Simulation summary

Crystal	Symmetry	Case	Method	Remark	Result	experiment
Sc$_2$PbSnO$_6$	R3, rhombohedral	-	GGA-PBEsol	without LO-TO splitting	maximum zone-center phonon frequency (no LO-TO splitting) 654 1/cm	-
ordered GeTe$_{0.5}$Se$_{0.5}$	Pmc2$_1$, orthorhombic	-	GW (G0W0 from PBE)	-	computed E$_{gap}$ 0.78 eV	-
BiSb3Se6	R3m	-	PET-OMAD-S+D3(BJ) (machine-learned potential)	-	second-order elastic constant C$_{44}$ 38.17 GPa	-
Au$_2$CuSn	P-6m2, hexagonal	-	GGA-PBEsol	-	atomic volume 19.5 Å³ per atom	-
FeNi$_2$	I4/mmm, tetragonal	-	GGA-PBEsol	-	net magnetization 1.24 μB per atom	FeNi2 (alloy, Fm-3m): saturation moment per atom 1.444 μB (2 K, SQUID)
Na$_2$CoSnO$_4$	C2/m, monoclinic	-	GGA-PBEsol	-	ΔH$_f$ -1.51 eV per atom	-
InAl2N3	Immm	on the lattice of GaAl2N3	GGA-PBE	-	mean NN distance 1.982 Å; mean bond length between the In site and its 6 nearest neighbours 2.154 Å	-
InGa2P3	P3m1	-1.2% biaxial strain in the (11-20) plane	GFN1-xTB (tight binding)	-	lowest optical-branch frequency at the BZ center (negative for an imaginary mode) 48.50 1/cm	-